Calculated properties

hexagonal WP (space group #194) by r2SCAN -> calculated E_gap 0.00 eV [experimental value: WP (B31, Pnma): band gap 0 eV (a metal, no gap)]
tetragonal HfTaCN (space group #123) by HSE06 -> calculated E_gap 0.00 eV
monoclinic ordered ZnHf0.5Ti0.5N2 (space group #7) by r2SCAN -> calculated E_gap 1.81 eV
rhombohedral ordered Ga1.5Al0.5O3 (space group #146) by HSE06 -> calculated E_gap 5.21 eV [experimental value: Ga1.5Al0.5O3 (alloy, monoclinic beta, C2/m): band gap 5.15 eV (film, XPS energy loss onset)]
tetragonal HfSnGeO6 (space group #102) by HSE06 -> calculated E_gap 4.24 eV
rhombohedral BiTa3S6 (space group #167) by HSE06 (remark: without spin-orbit coupling) -> calculated E_gap 0.18 eV
orthorhombic Rh2O3 (space group #60) by HSE06 -> calculated E_gap 2.54 eV [experimental value: Rh2O3 (I, R-3c): band gap 1.4 eV]
triclinic ordered Na0.5Li0.5VMoO6 (space group #2) by HSE06 -> calculated E_gap 4.34 eV
tetragonal Cu2ZnGe5P8 (space group #81) by r2SCAN+rVV10 -> calculated E_gap 0.06 eV
monoclinic B6O7N5H11 (space group #4) by HSE06+D3 -> calculated E_gap 6.35 eV
r-BS by HSE06+D3 -> calculated E_gap 2.78 eV [experimental value: optical gap 3.1 eV (rhombohedral (r-BS), powder, absorption onset at 400 nm, p-type, UV-vis absorption)]
ScTi3N3 (space group Cm) by r2SCAN -> calculated E_gap 0.00 eV
InGa3Se4 (space group P3m1) by TASK -> calculated E_gap 1.92 eV
orthorhombic ScCo2In (space group #51) by r2SCAN -> calculated E_gap 0.00 eV
rhombohedral Hf4GeSe9 (space group #166) by HSE06 -> calculated E_gap 0.96 eV
rhombohedral CaCo3Ti4O12 (space group #146) by r2SCAN+U -> calculated E_gap 2.47 eV
trigonal Cu2AuVSe4 (space group #144) by HSE06 -> calculated E_gap 1.61 eV
triclinic La8LuSc5Al2O24 (space group #2) by HSE06 -> calculated E_gap 6.05 eV
garnet Li3Sm3Te2O12 by r2SCANh (remark: 4f levels left out) -> calculated E_gap 5.24 eV
rhombohedral Tl2ReTcSe4 (space group #148) by an optimally tuned hybrid with spin-orbit coupling -> calculated E_gap 1.21 eV
tetragonal Li2BeSiS4 (space group #82) by HSE06 -> calculated E_gap 4.24 eV
orthorhombic YMoB4 (space group #55) by r2SCAN -> calculated E_gap 0.33 eV [experimental value: band gap 0.28 eV (resistivity vs temperature)]
rhombohedral AgVO3 (space group #161) by r2SCAN+rVV10 -> calculated E_gap 1.74 eV
monoclinic BiGaSb2O8 (space group #15) by HSE06 -> calculated E_gap 3.73 eV
hexagonal Sr2AuSi3 (space group #191) by revTPSS -> calculated E_gap 0.00 eV
Mg2Mo3O8 (space group R3m) by DD-r2SCANH with spin-orbit coupling -> calculated E_gap 2.99 eV
tetragonal PdIBr (space group #82) by an optimally tuned hybrid with spin-orbit coupling -> calculated E_gap 1.89 eV
monoclinic ScSe2 (space group #12) by r2SCAN+rVV10 -> calculated E_gap 0.36 eV
tetragonal Cu2ZnNiO4 (space group #91) by HSEsol -> calculated E_gap 2.76 eV
Li8Mg3CdSi4Te16 (space group P-4) by HSE06 -> calculated E_gap 2.50 eV
monoclinic BaSbAs (space group #11) by HSE06 -> calculated E_gap 0.00 eV
tetragonal Tl3InSe4 (space group #121) by HSE06 -> calculated E_gap 0.90 eV